Benchmark for K2NiMo2O8 (Cmce)

### Volume
| source | value | notes |
|---|---|---|
| lab | 16.80 Å³/atom | diffraction |
| r2SCAN+U | 16.85 Å³/atom | calculated |